When In5P2As2Sb [I-4m2] is calculated with r2SCAN, the ΔE_f is -0.33 eV/atom.

When Mg5SSe4 [R3m] is calculated with LAK (remark: doubtful: it includes the strain energy of another functional's geometry), the ΔE_f is -1.47 eV/atom.

When BiCdP [I2_12_12_1] is calculated with vdW-DF3-opt1 (remark: doubtful: it includes the strain energy of another functional's geometry), the ΔE_f is 0.07 eV/atom.

We ran SevenNet-l3i5 (machine-learned potential) on PbSr4Te3Se2 [Cm] and found that its ΔE_f is -1.59 eV/atom.

When IrSi2 [Pnnm] is calculated with PBEsol, the ΔE_f is -0.45 eV/atom.

When δ′-Ti2N is calculated with HSE06, the ΔE_f is -1.41 eV/atom. As measured, Ti2N (P42/mnm) has a formation enthalpy of -397.4 kJ/mol, or -1.373 eV/atom (handbook value quoted as experimental).

We ran r²SCAN+SOC on AgCa2 [I4/mcm] and found that its ΔE_f is -0.22 eV/atom.

When HfAu2Cs2Se3S [P1] is calculated with PBEsol, the ΔE_f is -0.95 eV/atom.

We ran r2SCAN on In4CuAu [P4/mmm] and found that its ΔE_f is -0.19 eV/atom.

We ran RPA@r²SCAN on AlPdTi [P6_3/mmc] and found that its ΔE_f is -0.69 eV/atom.

When AlNaSe2S [Cm] is calculated with SG4, the ΔE_f is -0.61 eV/atom.

We ran r²SCAN-L on Li2ZrF6 [P-31m] and found that its ΔE_f is -3.55 eV/atom.

We ran SevenNet-l3i5 (machine-learned potential) on CoFe3B2 [Fmm2] and found that its ΔE_f is -0.35 eV/atom.

We ran PET-MAD-S 1.6 (machine-learned potential) on Fr3CsBr4I4 [Amm2] and found that its ΔE_f is -1.39 eV/atom.

We ran r2SCAN on AgLa5S8 [F-43m] and found that its ΔE_f is -2.15 eV/atom.

We ran r2SCAN on Tl3Cd2Cl7 [I4/mmm] and found that its ΔE_f is -1.28 eV/atom.